compound, space group, method, result, measured
K3Na3VBr8, R-3m, r²SCAN+U+rVV10, m(V) 2.63 μB, -
tetragonal AuPt₂Rh, P4mm, DFT (r2SCAN), m(Rh) 1.11 μB; m(Au) 0.06 μB, -
cubic InNi₄Pd, F4̄3m, DFT (r2SCAN), m(Ni) 0.46 μB, -
tetragonal PdPt₃, I4/mmm, DFT (r2SCAN), m(Pd) 0.30 μB, -
monoclinic CrCuRbSSeTe, P2₁/m, DFT (r2SCAN), m(Cu) -0.08 μB; m(Cr) 2.76 μB; m(Te) -0.08 μB; m(Se) -0.09 μB; m(S) -0.12 μB, -
tetragonal CmIr₃P, I4mm, DFT (r2SCAN), local magnetic moment on Cm 6.72 μB, -
cubic Ga₂NSr₆, Fm3̄m, DFT (r2SCAN), m(Sr) 0.04 μB; m(Ga) 0.37 μB, -
monoclinic Ca₂Rb₃S₆U, C2/m, r²SCAN+rVV10, m(U) 1.21 μB, -
hexagonal MnFeP, P-62m, DFT (r2SCAN), m(Mn) 3.14 μB; m(Fe) 1.51 μB, "MnFeP (Pnma): ordered moment = 2.6 μB (for Mn), ordered moment = 0.5 μB (for Fe)"
trigonal Cl₆MnPuTl, P3̄1c, r²SCAN+U+rVV10, m(Mn) 4.49 μB; m(Pu) -4.70 μB; m(Cl) 0.04 μB, -
BaMnP2Se8, P-3, r²SCAN+rVV10, m(Mn) 3.28 μB, -
tetragonal CrMg₃₀O₃₂Y, P4/mmm, r²SCAN+U, m(Cr) 3.82 μB, -